Calculated properties

Within GGA-PBE, HfMg2B6 (R-3m) is found to have an E_f of -0.36 eV/atom. Within r²SCANh, Ga₂AlBN₄ (P4̄2m, No. 111) ((001) biaxial strain, ε_∥ = +2.25%, ε_⊥ = 0) is found to have a computed bandgap energy of 3.84 eV. InAlO₃ (R3m, No. 160) (under biaxial strain of +1.2% in the (0001) plane) was studied in GGA-PBE (remark: doubtful), where its harmonic mean of the directional hole effective masses equals 1.708 m0. YSc₂InN₄ (Cmmm, No. 65) was studied in r²SCAN, where its conduction-band effective mass equals 0.34 m0. Within r²SCAN, ZrNbN₂ (P6̄m2, No. 187) is found to have an E_f of -1.57 eV/atom. Within GGA-PBEsol, antifluorite Na₂O (pressure: 10 GPa) (remark: doubtful) is found to have a harmonic mean of the directional hole effective masses of 5.473 m0. Within PBEsol0, LiF (under biaxial strain of +1% in the (111) plane) is found to have a computed direct gap E_g,dir of 11.90 eV. Experimentally, unstrained LiF (Fm-3m) has a band gap of 14.2 eV. defect chalcopyrite CdAl2S4 (I-4) was studied in PET-OMat-S (machine-learned potential), where its volume equals 23.3 Å^3/atom. Experimentally, it has a volume of 22.82 Å³/atom (diffraction). VCr (Pm3̄m, No. 221) was studied in GGA-PBEsol (remark: doubtful), where its ΔE_mix vs. Im3̄m V and Im3̄m Cr equals -84.43 meV per atom. bcc Na (pressure: 4 GPa) was studied in PET-OMat-S (machine-learned potential), where its volume equals 27.5 Å^3/atom. Experimentally, Na (Im-3m) at ambient pressure has a volume of 37.71 Å³/atom (5 K, diffraction). Within GGA-PBEsol, Hf₂NbCN₂ (P3̄m1, No. 164) is found to have an E_f of -1.38 eV/atom. PdPtGe (I4̄m2, No. 119) was studied in GGA-PBE, where its computed bandgap energy equals 0.00 eV.